{"formula": "BaMgF₄", "sg": "Cmc2₁, No. 36", "xc": "r2SCAN+D4", "lattice constant a [Å]": 4.120, "lattice constant b [Å]": 14.418, "lattice constant c [Å]": 5.804, "lab value": "a = 4.119, b = 14.463, c = 5.811 Å (10 K, diffraction, on the paper's own axes)"}